| Crystal | Symmetry | Method | Remark | Result | expt. |
|---|---|---|---|---|---|
| C1 Hf1 Se1 Ti1 | P-3m1, trigonal | DFT (r2SCAN) | - | absorption cross section per particle volume (C_abs/V) for a small sphere immersed in water, 400 to 700 nm 19 μm²/μm³; absorption cross section per particle volume (C_abs/V) for a small sphere immersed in water, 700 to 1350 nm 5.8 μm²/μm³ | - |
| Ca4Mn3AlO10 | Pm | r²SCAN+U | - | mean atoms-in-molecules (AIM) charge on Ca 1.59 e; mean atoms-in-molecules (AIM) charge on Mn 1.76 e; mean atoms-in-molecules (AIM) charge on Al 2.55 e; mean atoms-in-molecules (AIM) charge on O -1.42 e | - |
| As2 Cs2 Pt1 S6 | P-3, trigonal | r²SCAN+rVV10 | - | valence-band separation E_v1 − E_v2 0.45 eV | - |
| Ba2Ag4In3Sn | P-4m2 | DFT (r2SCAN) | - | product of resistivity and electron mean free path along the least favourable axis 87.7 ×10⁻¹⁶ Ω m² | - |
| L11 CoPt | - | DFT (r2SCAN) | - | Co magnetic moment 2.09 Bohr magnetons; Pt magnetic moment 0.31 Bohr magnetons | CoPt (CuAuI type, P4/mmm): ordered moment = 0.25 μB (for Pt, atomically ordered); CoPt (P4/mmm): ordered moment = 1.7 μB (powder, for Co, neutron diffraction) |
| Cu1 F6 V1 | I4/mmm, tetragonal | DFT (r2SCAN) | - | hole effective mass in the ab plane 4.2 m_0 | - |
| Cr4 Nb2 Si5 | Ibam, orthorhombic | DFT (r2SCAN) | metallic, and in good metals electrons carry most of the heat | K/μ 1.29; speed of longitudinal sound waves 7.44 km/s; transverse sound velocity 4.59 km/s; v_m 5.06 km/s; Debye temperature (Θ_D) 639 K; lower limit of lattice thermal conductivity 1.7 W/m-K | - |
| La2ScCrSe6 | P21/c | DFT (r2SCAN) | - | atomic volume 25 Å^3/atom | - |
| As1 Na1 Rb1 S3 | C2/m, monoclinic | r²SCAN+rVV10 | - | DOS effective mass m_d* of the conduction band 0.92 m_0; effective density of states in the conduction band at 300 K 2.2e+19 per cm³; CB1–CB2 separation 1.40 eV; hole effective mass m_p* 2.2 m_0; m_h* (DOS) 6.8 m_0; N_V (300 K) 4.5e+20 per cm³ | - |
| Fe6Pd5Au | Immm | DFT (r2SCAN) | - | absolute local spin moment on Fe including SOC 3.24 Bohr magnetons; absolute local spin moment on Pd including SOC 0.35 Bohr magnetons; net μ_spin (SOC) 20.41 μB per formula unit | - |
| As1 Sb2 Sn6 Te3 | C2/m, monoclinic | r²SCAN+rVV10 | - | N(E_F) including spin-orbit coupling 0.55 per eV per atom | - |
| Cl18 Sc1 Ta6 | R-3, rhombohedral | DFT (r2SCAN) | - | Ta NQCC (absolute value) 1029 MHz; maximum tantalum nuclear quadrupole resonance (NQR) frequency 220 MHz | - |
| Ba2HoSbO6 | Fm-3m | DFT (r2SCAN) | - | minimum antimony–oxygen bond distance d_min 1.99 Å; minimum holmium–oxygen bond distance d_min 2.21 Å; minimum barium–oxygen bond distance d_min 2.98 Å | - |
| Br2 Cl1 Na3 | Immm, orthorhombic | r²SCAN+rVV10 | - | mean atoms-in-molecules (AIM) charge on Na 0.87 e; mean atoms-in-molecules (AIM) charge on Br -0.87 e; mean atoms-in-molecules (AIM) charge on Cl -0.89 e | - |
| TlPaS3 | R-3 | r²SCAN+rVV10 | - | K/μ 3.38; speed of longitudinal sound waves 2.67 km/s; transverse sound velocity 1.23 km/s; v_m 1.38 km/s; Debye temperature (Θ_D) 133 K; lower limit of lattice thermal conductivity 0.30 W/m-K | - |
| Hf6 N1 Ni2 | C2/m, monoclinic | DFT (r2SCAN) | - | reflectivity at 450 nm 47 %; reflectivity at 550 nm 51 %; reflectivity at 633 nm 55 %; reflectivity at 650 nm 55 % | - |